Calculated properties

Tc2CaO8 in P-3m1 / HSE / calculated minimum direct energy gap: 4.85 eV / calculated fundamental gap including spin–orbit effects: 4.78 eV
Bi2Si2O7 in C2/m / HSE / calculated minimum direct energy gap: 3.54 eV / calculated fundamental gap including spin–orbit effects: 3.00 eV
CaBiO2Cl in P21/m / HSE / calculated minimum direct energy gap: 4.74 eV
CuLiSiS3 in P21 / HSE / calculated minimum direct energy gap: 3.29 eV
Ca4PbO5 in C2/m / HSE / calculated minimum direct energy gap: 3.62 eV / calculated fundamental gap including spin–orbit effects: 3.40 eV / crystallographic density Dx: 5.09 g/cm³ / decomposition energy (negative if stable): 72 meV per atom
Si in C2/m / HSE / calculated minimum direct energy gap: 0.53 eV [measured: Si (Fd-3m): smallest direct gap = 3.43 eV (0 K, at zone centre)]
Zn8Be4Sn5Si7N24 in P1 / HSE / calculated minimum direct energy gap: 3.65 eV / calculated fundamental gap including spin–orbit effects: 3.53 eV
BiGaO3 in Pcca / HSE / calculated minimum direct energy gap: 3.18 eV / crystallographic density Dx: 7.74 g/cm³ / decomposition energy (negative if stable): 15 meV per atom
Sr2CaMoO6 in P21/c / HSE / calculated minimum direct energy gap: 3.82 eV [measured: optical gap = 2.7 eV (at room temperature, from the onset of optical absorption)]
In9RbAs8Te2 in I-4m2 / HSE / calculated minimum direct energy gap: 0.54 eV / calculated fundamental gap including spin–orbit effects: 0.46 eV
HgCuAgGeSe4 in I-4 / HSE06+D3 / calculated minimum direct energy gap: 0.56 eV / calculated fundamental gap including spin–orbit effects: 0.48 eV / crystallographic density Dx: 6.62 g/cm³ / decomposition energy (negative if stable): 14 meV per atom
CaSrBN2Cl in Pnma / HSE / calculated minimum direct energy gap: 4.41 eV
Hf3Mg2Li2N6 in R-3m / HSE / calculated minimum direct energy gap: 3.23 eV / calculated fundamental gap including spin–orbit effects: 2.30 eV
BiSr4LiTe3 in Pmmn / HSE / calculated minimum direct energy gap: 1.81 eV / calculated fundamental gap including spin–orbit effects: 1.35 eV
W2HfO8 in C2/m / HSE / calculated minimum direct energy gap: 4.90 eV
NiMg3O4 in Pmmn / r²SCAN+U / calculated minimum direct energy gap: 2.96 eV